formula	space group	case	method	result	observed
Nb3SeTe8	C2/m	-	r²SCAN+D3(BJ)	atomic volume 27.8 A^3/atom	-
scheelite-type CaMoO4	I41/a, No. 88	ε_biax = +2% in the (001) plane	r2SCAN	static dielectric constant 11.5	unstrained CaMoO4 (scheelite, tetragonal, I41/a): static permittivity = 10.79 (ceramic, microwave dielectric measurement)